MS2 run on rhombohedral ScCuO2, +1.2% strain applied along the [0001] axis finished: calculated band gap = 2.2 eV [measured: unstrained ScCuO2 (3-layer polytype, R-3m): optical gap = 3.88 eV (powder, UV-vis absorption spectra)]
revPBE run on ordered Sn0.25Ge0.75S in Cmmm finished: calculated band gap = 0.0 eV [measured: Sn0.25Ge0.75S (Pnma): band gap = 1.4 eV (nanostructure, diffuse reflectance)]
PBE0@PBE run on Ga2AlP3 in C222, -1.5% equibiaxial strain in (010) finished: calculated band gap = 2.8 eV
vdW-DF-cx run on La2FeAlO6 in P4/mmm finished: calculated band gap = 0.0 eV
HSE06 run on ordered Si0.5Ge0.5 in P-6m2 finished: calculated band gap = 0.8 eV [measured: Si0.5Ge0.5 (alloy, amorphous): optical gap = 1.45 eV (film, hydrogenated a-Si,Ge:H, about 50 at.% Ge, glow discharge, Tauc plot)]
WC run on RbCuMnN2 in P-4m2 finished: calculated band gap = 0.0 eV
LDA run on magnesium hydride (MgH2) in Imma, initial space group C2/m finished: calculated band gap = 2.6 eV
PBEsol run on MgCdSSe in R3m, -1.2% strain applied along the [0001] axis finished: calculated band gap = 1.6 eV
optB88-vdW run on AlCu in R-3m, -1% equibiaxial strain in (0001) finished: calculated band gap = 0.0 eV [measured: unstrained AlCu (C2/m): band gap = 0 eV (metallic, no gap)]
PBE run on Sr2H2ClBr in P4mm, +2.25% shear strain between [110] and [001] finished: calculated band gap = 3.8 eV
HSEsol run on YSc2InN4 in I-4m2 finished: calculated band gap = 1.7 eV
LDA run on BeMg3Hg3S7 in R3m, +1% biaxial strain in the (0001) plane finished: calculated band gap = 0.5 eV
rev-vdW-DF2 run on PbGe2C in P3m1, under 1 GPa finished: calculated band gap = 0.0 eV
optB88-vdW run on Al3P2As in P3m1 finished: calculated band gap = 1.5 eV
PBEsol run on Na6CSe in P-6m2 finished: calculated band gap = 0.0 eV
HSE06@PBE run on Sn2S3O12 in R-3, -1% biaxial strain in the (0001) plane finished: calculated band gap = 4.2 eV